Simulation summary

According to DFT-LDA, Al2Ga2N3Sb (#6) has a DOS near E_F (about ±0.2 eV) of 0.161 states/eV per atom.
In the lab, Fe3S4 (Fd-3m) shows an ordered moment of 3.25 μB (for Fe, 10 K, neutron powder diffraction). At the DFT (PBE) level, Fe3S4 (Fd-3m) shows a DOS near E_F (about ±0.4 eV) of 0.975 states/eV per atom, a spin polarisation in the vicinity of the Fermi level of -28.84 % and a max. atomic spin moment m_s of 1.912 Bohr magnetons.
Experimentally, Pt (Fm-3m) has a volume of 15.08 Å³/atom (diffraction). At the DFT-LDA level, Pt (Fm-3m) shows a mean atomic volume of 15 Å³ per atom.
According to DFT (PBE), a freestanding sheet of ordered W0.5Mo0.5O3 (remark: doubtful) has a workfunction of 8.6 eV.
At the SevenNet-l3i5+D3(BJ) (machine-learned potential) level, 2H-tungsten diselenide (-1% biaxial strain in the (0001) plane) shows an elastic strain energy of 2.746 meV per atom and a half-trace of the in-plane stress tensor (compression negative) of -2.232 GPa.
At the GFN1-xTB (tight binding) level, ScB5P6 (Amm2) shows a mean atomic volume of 15 Å³ per atom.
At the PET-OMat-S (machine-learned potential) level, Pb7S4Se3 (R3m) shows a lowest optical phonon frequency at Γ (imaginary shown as negative) of 19.89 1/cm.
At the DFT (PBEsol) level, lanthanum diantimonide (#64) (+2.4% biaxial strain in the (001) plane, other dimensions held) shows a half-trace of the in-plane stress tensor (compression negative) of 3.369 GPa.
As measured, unstrained AgHgAsS3 (Cc) has an optical gap of 1.9 eV (at an unstated temperature). At the PBE+D3(BJ) level, AgHgAsS3 (Cc) (+1% biaxial strain in the (001) plane, other dimensions held) shows a theoretical minimum vertical band gap of 1.276 eV.
At the DFT (PBE) level, N4Sn2Zr (#6) (remark: doubtful) shows a m_h* (harmonic average over directions) of 1.402 m_e.
According to SevenNet-0 (machine-learned potential), zinc metastannate (#155) has a mean atomic volume of 12 Å³ per atom.
According to PBE+D3(BJ), Se10SnTa4 (#160) (-1.2% biaxial strain in the (0001) plane) has an out-of-plane strain normal to (0001) of 0.743 %.